WC predicts that Rb2LiInF6 (Fm-3m) has a calculated band gap of 5.51 eV.

PET-OMat-S+D3(BJ) (machine-learned potential) gives Be2CdHgS4 (I-4) a formation enthalpy of -0.77 eV/atom.

In the lab, GaPO4 (P3121) shows a band gap of 7.1 eV. HSE predicts that GaPO4 (I-4) has a calculated band gap of 6.74 eV.

r²SCAN gives KAuCl2 (R-3m) an effective mass of electrons of 0.70 m₀.

OFR2 gives Mg5S2Se3TeZn (P1) a formation enthalpy of -1.20 eV/atom.

In the lab, unstrained FeSi (cubic B20, P213) shows a highest zone-centre phonon of 454 cm⁻¹ (single crystal, 4 K, far-infrared reflectivity). r²SCAN gives FeSi (Pm-3m) (-2% biaxial strain in the (111) plane) (remark: without LO-TO splitting) an ω_max(Γ) of 386 1/cm.

HSE gives Au2Cd3Ir (P4/mmm) (in the Mg3IrAu2 lattice) a D(E) averaged from about 0.2 eV below to about 0.2 eV above E_F of 0.215 states/eV per atom.

HSE gives AlCo2Ge2 (P-3m1) (+1% biaxial strain parallel to (0001)) (remark: without LO-TO splitting) an ω_max(Γ) of 344 1/cm.

r²SCAN predicts that La2O9SiTi2 (C2/m) has a formation enthalpy of -3.53 eV/atom.

DD-r2SCANH predicts that Cs2N2S (R-3m) has a calculated band gap of 2.44 eV.

MACE-MPA-0 (machine-learned potential) gives La2NiSb (Amm2) a volume per atom of 28.0 Å3/atom.

HISS predicts that Zr4CN (I-4m2) has a D(E) averaged from about 0.2 eV below to about 0.2 eV above E_F of 0.319 states/eV per atom.

rVV10 predicts that At4La3Se3TeY (Cm) has a K_0 of 25 GPa.

GGA-PBEsol gives Ba2CuNi (R3m) (in the Ba2PtCu lattice) a room-temperature resistivity of 43.1 μΩ-cm.

GGA-PBEsol gives full-Heusler Co2ScSn (remark: without LO-TO splitting) an ω_max(Γ) of 265 1/cm.

HISS+SOC gives Ag2GeS4Si (Fmm2) a calculated lowest direct bandgap of 2.467 eV.